Computed values

At the PBE+U level, Co4ZnO5 (space group I-4, no. 82) shows a net magnetic moment of 0.00 μB per atom.
At the r²SCAN level, AgLi2GeO4 (space group P4/nmm, no. 129) shows a volume of 12.2 Å³ per atom.
According to r²SCAN, Ti3Ni8In5 (space group Pm-3m) has a volume of 14.3 Å³ per atom.
In experiments on LaP (Fm-3m), the volume is 27.34 Å³/atom (diffraction). According to r²SCAN, rock-salt lanthanum phosphide has a volume of 28.0 Å³ per atom.